Calculated properties

Q: What does HSEsol give for tetragonal Ca₂SnSiAs₄ (I4̄)?
A: The theoretical E_g^dir is 1.71 eV, the crystal density is 4.22 g cm⁻³ and the E_hull (compound itself excluded from the hull) is 106 meV/atom.

Q: What does r2SCAN give for rhombohedral V₃N₂ (R3̄c)?
A: The ΔH_f is -1.16 eV per atom.

Task: estimate the HSE06 result for Al4GeO8 (C2/m).
Answer: theoretical E_g^dir 6.05 eV, crystal density 4.00 g cm⁻³ and E_hull (compound itself excluded from the hull) 13 meV/atom
Experiment gives Al4GeO8 (phase not stated) a density of 3.63 g/cm³.

Q: What does HSE06 give for SnSe (I4mm)?
A: The theoretical E_g^dir is 0.29 eV.
As measured, SnSe (orthorhombic layered, Pnma) has a smallest direct gap of 1.06 eV (single crystal, 300 K, spectroscopic ellipsometry).

Task: estimate the the Bethe-Salpeter equation (on r2SCAN's bands) result for YSc3O6 (P21/m).
Answer: Bethe-Salpeter binding energy E_b of the first singlet exciton 0.405 eV, exciton singlet–triplet splitting 14.3 meV and energy of the first non-dark singlet exciton relative to the lowest singlet 274 meV

Q: What does r2SCAN+rVV10, with independent particles give for hexagonal AgNbS₂ (P6₃/mmc)?
A: The film extinction coefficient at 365 nm is 1.50 and the film refractive index at 365 nm is 3.44.

Q: What does HSE06 give for rhombohedral MnZrO₃ (R3̄)?
A: The theoretical E_g^dir is 4.57 eV and the bandgap calculated with spin–orbit coupling (SOC) is 4.48 eV.

Task: estimate the a fit to the RPA's screening (on r2SCAN's bands) result for AlSb.
Answer: reciprocal screening length 1.12 Å⁻¹

Q: What does r2SCAN give for the (151) surface of ZrSi2 (Cmcm)?
A: The surface energy σ is 1.65 J/m2.

Q: What does r2SCAN give for beta-Si3N4 (P63/m)?
A: The crystal density is 3.20 g cm⁻³, the E_hull (compound itself excluded from the hull) is -500 meV/atom and the cohesive energy (E_coh) is 6.02 eV per atom.
In the lab, it shows a density of 3.25 g/cm³ (ceramic, 298 K, hot-pressed commercial grade, NC 132). In the lab, Si3N4 (α, P31c) shows a cohesive energy of 3993.2 kJ/mol.

Task: estimate the r2SCAN result for monoclinic HgZn₂Se₃ (Cc) (gap: own, wavelength: 589, thickness: 500).
Answer: theoretical offset of the absorption edge above E_g 0.04 eV, theoretical Kane energy E_P of the lowest direct interband transition 6.98 eV, refractive index n (λ = 589 nm) 2.91 and Δn at 589 nm 0.051

Q: What does r2SCAN give for orthorhombic Sr₇SiN₆ (Pbcn)?
A: The rigidity modulus is 44 GPa and the E is 109 GPa.